[PET-MAD-S 1.6 (machine-learned potential)] Nb5Pb3 (Cmmm, No. 65): wavenumber of the lowest-lying optical phonon at the Brillouin zone centre (negative if imaginary) = 50.07 1/cm
[PBEsol] Sc3NiIn2 (P4/mmm, No. 123): near-Fermi-level density of states (DOS, window half-width ≈ 0.2 eV) = 0.645 states/eV per atom, spin polarisation near the Fermi level = 7.59 %, G_VRH = 44.47 GPa, Young's modulus E in the Hill approximation = 113.7 GPa, C11 = 143.8 GPa, C12 = 45.23 GPa
[TM] GeSi8C (R3m, No. 160), +1.5% biaxial strain in the (10-10) plane, other dimensions held: theoretical energy band gap = 0.00 eV
[r2SCAN+rVV10] CaCu2SiSe4 (I-42m): theoretical direct band gap = 1.729 eV
[r2SCAN-L] Ga3AlN2SbP (Cm): average volume per atom = 16.9 Å3/atom
[LDA+U] Li2CaTiO4 (I-42m, No. 121): electron band mass = 2.05 m_0
[MACE-MPA-0 (machine-learned potential)] BaCuZn2Ga (Imm2): average volume per atom = 21.9 Å3/atom
[r2SCAN] MgHg3S2Se2 (R3m, No. 160): theoretical energy band gap = 0.00 eV
[PBEsol] AlGeO3 (P-31m, No. 162): E_f = -2.32 eV per atom
[HSE06] LaVO4 (lanthanum orthovanadate) (I41/a, No. 88): theoretical energy band gap = 4.65 eV [experiment: LaVO4 (monoclinic monazite, P21/c): band gap = 3.5 eV (powder)]
[WC] Pt4Si3Ge (Pm), -3% uniaxial strain along [001], other dimensions held: near-Fermi-level density of states (DOS, window half-width ≈ 0.2 eV) = 0.232 states/eV per atom
[r2SCAN+D3(BJ)] Mg2PbGeBi4 (I-4, No. 82): E_f = 0.06 eV per atom
[LDA] InGaAl2P2Sb2 (P2, No. 3): theoretical energy band gap = 0.34 eV
[EV93] Y2Sc2AlN5 (R3m, No. 160): theoretical direct band gap = 1.196 eV
[LDA] GeSn2S6 (R-3): electron band mass = 0.40 m_0
[HSEsol] omega-columbium, +1.5% uniaxial strain along [1-100]: average volume per atom = 17.9 Å3/atom [experiment: unstrained Nb (Im-3m): volume = 18.56 Å³/atom (diffraction)]